Calculated properties

DFT (PBE) predicts that chalcopyrite MgGeP2 has a harmonic mean of the directional hole effective masses of 0.277 m0.
r2SCAN+D4 gives NaInS2 in R-3m an elastic constant C44 of 30.77 GPa, an isotropic Poisson ratio (VRH) of 0.241, a v_L (polycrystal) of 4.986 km s⁻¹, a transverse sound velocity v_t of the polycrystalline aggregate of 2.913 km s⁻¹ and a θ_D from elastic constants of 350.2 K.
AM05 predicts that LiAlNi4Se8 in I-4m2 has a D(E) averaged from about 0.4 eV below to about 0.4 eV above E_F of 0.622 states/eV per atom.
r2SCAN+D3(BJ) predicts that vanadium incorporated on the Sn sublattice (site 1 of 2) in ordered Mg0.5Cd0.5SnO3 in R3, #146 (1 in every 8 substituted) has a total magnetic moment per cell of 1 μB and a maximum spin magnetic moment on a single atom of 0.786 μB.
PBE0@PBE predicts that ordered WS1.5Se0.5 in C2/m, #12 has a theoretical band gap E_g of 1.95 eV.
DFT (r2SCAN) predicts that ordered Si0.5Ge0.25Sn0.25(11-20) surface in R3m, #160 (film thickness: 8.2 Å, termination: H) has an ionization potential of 4.75 eV.
rev-vdW-DF2 gives the (0001) surface of TaGe2 in P6222 (9.0 Å film) (remark: doubtful: it includes the strain energy of another functional's geometry) a specific surface energy of 1.99 J/m2.
DFT (r2SCAN) gives a neutral H_{i} center in tetragonal ZrOS (48-atom host supercell, chemical potentials taken from the elemental phases) a formation energy E_f of 2.25 eV.
DFT (PBE) gives AuZn(10-10) surface in P63/mmc, #194 (10.5 Å thick film) a mean nearest-neighbor separation of 2.641 angstrom, a film thickness measured between the outermost atomic centers of 8.674 angstrom and a shortest interatomic contact of 2.595 angstrom.
PET-MAD-S 1.6 (machine-learned potential) predicts that a neutral Vac_{Ge} center (site 2 of 5) in Ge5Si9 in R3m, #160 (42-atom host supercell, Si-rich regime) has a formation energy E_f of 3.25 eV.
r2SCAN+D3(BJ)-ATM gives a two-dimensional (2D) nanosheet of ordered GaTe0.5Se0.5 in R3m, #160 (2-layer slab) a cleavage energy of 0.22 J/m2.
DFT (r2SCAN) predicts that a Sn_{In} center in In2Al2S5O in C2, #5 (12.5% Sn substitution) (remark: doubtful: the moment doesn't fit the electron count, so bands are partly filled on this k-mesh) has a total magnetic moment per cell of 0.889 μB and a maximum spin magnetic moment on a single atom of 0.151 μB.
HSE06@PBE predicts that a two-dimensional (2D) nanosheet of ordered BiSbSe1.5S1.5 has a theoretical band gap E_g of 1.06 eV.
PET-OMat-S (machine-learned potential) gives ordered RbMgBr1.5I1.5 in P-6m2, #187 a volume per atom of 38.7 Å^3/atom.
DFT-LDA gives a Se_{As} center in zinc-blende AlAs (1 in every 16 substituted) (remark: doubtful) a total magnetic moment per cell of 0.000 μB and a maximum spin magnetic moment on a single atom of 0.000 μB.
DFT (PBEsol) predicts that an In_{Si} center (site 2 of 2) in SiC in Cmc21, #36 (doped with 25% indium and biaxially strained by +2% in the (11-20) plane) (remark: doubtful) has a total magnetic moment per cell of 0.157 μB and a maximum spin magnetic moment on a single atom of 0.043 μB.
DFT (PBE) gives CoAuC2Se2 in Pc, #7 a wavenumber of the lowest-lying optical phonon at the Brillouin zone centre (negative if imaginary) of 94.89 cm⁻¹.
DFT (PBEsol) gives an Y_{Sc} center in ordered Sc0.5Ga0.5N in R-3m, #166 (1 in every 7 substituted) a unit cell dimension a of 3.132 angstrom, a c lattice constant of 14.83 angstrom, an avg. dopant–NN distance (6 neighbors) of 2.290 angstrom and a change in cell volume per atom of 2.279 %.
DFT (PBEsol) gives ordered Hf0.25Zr0.5Ti0.25O2 in Pmm2, #25 a theoretical band gap E_g of 2.27 eV.
PBE+D3(BJ) predicts that a two-dimensional (2D) nanosheet of ordered AlSb0.5As0.5 in P4mm, #99 (2-layer slab) has a mean nearest-neighbor separation of 2.608 angstrom, a thickness between the outermost atoms of 9.058 angstrom and an average spacing between adjacent layers of 5.683 angstrom.
DFT (PBE) gives YSc2Al2N5(100) surface in C2/m, #12 (18.4 Å thick film) a specific surface energy of 2.61 J/m2.
rev-vdW-DF2 gives a sheet of HfSn2S5Se in Cm (1 layer) a theoretical lowest direct band-gap energy E_dir of 1.179 eV.
DFT (r2SCAN) gives KTiZr2O6 in Amm2, #38 a maximum spin magnetic moment on a single atom of 0.715 μB.
PBE0 predicts that CoAl2O4 spinel has a theoretical largest spacing between adjacent energy levels near the Fermi level of 5.895 eV, a theoretical electronic gap between occupied and empty levels of 5.895 eV and a maximum spin magnetic moment on a single atom of 2.501 μB. In experiments on CoAl2O4 (Fd-3m), the ordered moment is 1.9 μB (spinel, for Co, collinear, along [001]). In experiments on CoAl2O4 (Fd-3m), the band gap is 3.9 eV (powder, nanostructure, diffuse reflectance).